Simulation summary

| crystal | symmetry | system | functional | atomic volume [Å3/atom] | measured |
|---|---|---|---|---|---|
| MoNi7 | P-6m2 | +0.5% biaxial strain in the (0001) plane | r2SCAN | 11.1 | - |
| Fe5Sn | P4/mmm | - | HSE06 | 14.2 | - |
| V₂CoNiSi₂ | P4̄m2, no. 115 | +0.5% biaxial strain in the (001) plane | PBEsol | 13.2 | - |
| LaNaSeSO₈ | P3m1, no. 156 | - | r2SCAN | 15.1 | - |
| TaSi | Cmmm, no. 65 | - | PBEsol | 15.4 | - |
| Ti₃Te₄ | C2/m, no. 12 | at 4.5 GPa | PET-OMat-S (machine-learned potential) | 22.7 | - |
| AuSbAs | P2₁3, no. 198 | at 1 GPa | PET-OMat-S (machine-learned potential) | 23.0 | - |
| Ta4IrCu3 | Pmmm | +1.5% uniaxial strain along [010] | r2SCAN | 15.1 | - |
| WSi | P2₁3, no. 198 | - | OFR2 | 14.3 | - |
| VNO₂F₆ | Cmmm, no. 65 | at 2 GPa | HSE06+D3 | 11.9 | - |
| C₂₀H₁₄S₂ | P2₁/c, no. 14 | at 1 GPa | r2SCAN+D3(BJ) | 9.2 | C20H14S2 (P21/c) at ambient pressure: volume 10.11 Å³/atom (93 K, diffraction) |
| CoNi | Pm3̄m, no. 221 | - | MS1 | 11.1 | - |
| Sr4ZnCdO6 | C2/m | at 4 GPa | r2SCAN | 15.1 | - |
| Rh₂CoAl₃ | P4/mmm, no. 123 | - | PET-OMat-S (machine-learned potential) | 12.9 | - |
| C11b Cr₂Al | I4/mmm, no. 139 | at 2 GPa | HSEsol | 11.8 | - |
| NiPtCo6 | P4/nmm | - | SevenNet-0 (machine-learned potential) | 11.5 | - |